First-principles data

Calculations on Ge₇Si (Pm) with B3PW91 yield a calculated widest DOS gap near the Fermi level E_F of 1.093 eV and a calculated energy of the lowest unoccupied state relative to the highest occupied state of 1.093 eV.

Calculations on F substituting for O (4-fold site) in KNaGdTaO5 (P4/nmm) (1 in 20) with HSE06 hybrid DFT yield a calculated widest DOS gap near the Fermi level E_F of 4.902 eV and a calculated energy of the lowest unoccupied state relative to the highest occupied state of 0.000 eV.

With HSE06 hybrid DFT, we obtain for Sn_Ga (site 5 of 5) in Ga₅In₂As₅Sb₂ (Cm) (on 1 of 15 sublattice sites) a calculated widest DOS gap near the Fermi level E_F of 0.307 eV and a calculated energy of the lowest unoccupied state relative to the highest occupied state of 0.000 eV.

With r2SCAN+D3(BJ), we obtain for neutral Vac_Zn (site 5 of 5) in Zn₇CdSe₂Te₆ (Pmm2) (32-atom simulation cell) a calculated widest DOS gap near the Fermi level E_F of 1.595 eV and a calculated energy of the lowest unoccupied state relative to the highest occupied state of 0.000 eV.

With HSE06+D3(BJ), we obtain for neutral S_Pt (site 4 of 5) in Pt₅S₄Se₅Te (P3m1) (45-atom simulation cell) a calculated widest DOS gap near the Fermi level E_F of 0.285 eV and a calculated energy of the lowest unoccupied state relative to the highest occupied state of 0.285 eV.

Calculations on neutral Vac_K (site 1 of 2) in K₂TaNbO₆ (potassium tantalum niobium oxide) (Cm) (30-atom simulation cell) with HSE06 hybrid DFT (remark: doubtful: the k-mesh, or the interpolation on it, may be too coarse) yield a calculated widest DOS gap near the Fermi level E_F of 3.186 eV. Experiment gives undoped KTa0.5Nb0.5O3 (alloy) a band gap of 3.6 eV.

Calculations on Fe_Mg in wurtzite-stannite Cu₂MgSiS₄ (on 1 of 4 sublattice sites) with HSE06 hybrid DFT yield a calculated widest DOS gap near the Fermi level E_F of 2.501 eV, a calculated energy of the lowest unoccupied state relative to the highest occupied state of 2.501 eV, a total magnetic moment per cell of 4 μ_B and a maximum atom-resolved spin moment of 3.543 μ_B. In experiments on undoped Cu2MgSiS4 (Pmn21), the optical gap is 3.2 eV (at an unstated temperature, by diffuse reflectance).

With DFT (PBEsol), we obtain for Sc_Ba (site 1 of 2) in hexagonal TiBaO₃ (P6₃/mmc) (on 1 of 6 sublattice sites) a calculated widest DOS gap near the Fermi level E_F of 1.962 eV and a calculated energy of the lowest unoccupied state relative to the highest occupied state of 0.000 eV. In the lab, TiBaO3 (P4mm) shows a band gap of 3.2 eV (undoped).

Calculations on In₅Ga₃As₈ (indium gallium arsenide) (Pm) with HSE06 hybrid DFT yield a calculated widest DOS gap near the Fermi level E_F of 0.529 eV and a calculated energy of the lowest unoccupied state relative to the highest occupied state of 0.529 eV.

With HSE06 hybrid DFT, we obtain for Sn_Bi in Mg₂YBiO₆ (magnesium yttrium bismuth oxide) (R3) (on 1 of 4 sublattice sites) a calculated widest DOS gap near the Fermi level E_F of 2.733 eV, a calculated energy of the lowest unoccupied state relative to the highest occupied state of 0.335 eV, a total magnetic moment per cell of 1 μ_B and a maximum atom-resolved spin moment of 0.259 μ_B.

With GW (G0W0 from r2SCAN), we obtain for neutral Vac_As in BaGeAs₂O₈ (C2/m) (36-atom simulation cell) a calculated widest DOS gap near the Fermi level E_F of 3.338 eV and a calculated energy of the lowest unoccupied state relative to the highest occupied state of 3.338 eV.

With HSE06 hybrid DFT, we obtain for S_Te in Ba₂GeTe₂F₂ (P-4m2) (on 1 of 8 sublattice sites) a calculated widest DOS gap near the Fermi level E_F of 0.871 eV and a calculated energy of the lowest unoccupied state relative to the highest occupied state of 0.871 eV.

With DD-r2SCANH, we obtain for As substituting for N in Ba3NF3 (P21/m) (1 in 4) a calculated widest DOS gap near the Fermi level E_F of 3.185 eV and a calculated energy of the lowest unoccupied state relative to the highest occupied state of 3.185 eV.

With HSEsol, we obtain for Fe_Ti in MgLu₂TiO₆ (magnesium lutetium titanium oxide) (P2₁/c) (on 1 of 4 sublattice sites) (remark: doubtful) a calculated widest DOS gap near the Fermi level E_F of 2.278 eV.

With AK13, we obtain for 4H-ZnS (P63mc) a calculated widest DOS gap near the Fermi level E_F of 3.663 eV and a calculated energy of the lowest unoccupied state relative to the highest occupied state of 3.663 eV. When it is measured, the band gap is 3.85 eV (4H).

With HSE06 hybrid DFT, we obtain for stannite-type HgCu₂GeS₄ a calculated widest DOS gap near the Fermi level E_F of 1.209 eV and a calculated energy of the lowest unoccupied state relative to the highest occupied state of 1.209 eV. When HgCu2GeS4 (high-temperature orthorhombic, Pmn21) is measured, the band gap is 1.6 eV.

Calculations on F_O (14-fold site) in La₃SiN₃O₂ (Fmm2) (on 1 of 8 sublattice sites) with DFT (PBEsol) yield a calculated widest DOS gap near the Fermi level E_F of 1.450 eV and a calculated energy of the lowest unoccupied state relative to the highest occupied state of 0.000 eV.

With HSEsol, we obtain for a freestanding sheet of Ge₂O₃ a calculated widest DOS gap near the Fermi level E_F of 4.982 eV and a calculated energy of the lowest unoccupied state relative to the highest occupied state of 4.982 eV.

With HSE06 hybrid DFT, we obtain for W₄Se₃Te₅ (P3m1) a calculated widest DOS gap near the Fermi level E_F of 1.157 eV and a calculated energy of the lowest unoccupied state relative to the highest occupied state of 1.157 eV.

With r2SCAN+rVV10, we obtain for neutral Liᵢ in Ge₄Si₃ (Cm) (42-atom simulation cell) a calculated widest DOS gap near the Fermi level E_F of 0.666 eV and a calculated energy of the lowest unoccupied state relative to the highest occupied state of 0.000 eV.

Calculations on a neutral O vacancy in KAgO2 (Pmmm) (32-atom cell) with HSEsol yield a calculated widest DOS gap near the Fermi level E_F of 1.337 eV and a calculated energy of the lowest unoccupied state relative to the highest occupied state of 1.337 eV.

With r2SCAN meta-GGA, we obtain for Be2Cd2Zn3S7 (Cm) a calculated widest DOS gap near the Fermi level E_F of 2.615 eV and a calculated energy of the lowest unoccupied state relative to the highest occupied state of 2.615 eV.

With DFT (PBEsol), we obtain for a neutral S vacancy (site 1 of 5) in Pb3Zn2S5 (Cm) (30-atom cell) a calculated widest DOS gap near the Fermi level E_F of 0.686 eV and a calculated energy of the lowest unoccupied state relative to the highest occupied state of 0.000 eV.

With r2SCAN+D3(BJ)-ATM, we obtain for LiNbO3-type ZnSnO3 (R3c) a calculated widest DOS gap near the Fermi level E_F of 2.038 eV and a calculated energy of the lowest unoccupied state relative to the highest occupied state of 2.038 eV. As measured, it has a band gap of 3.4 eV.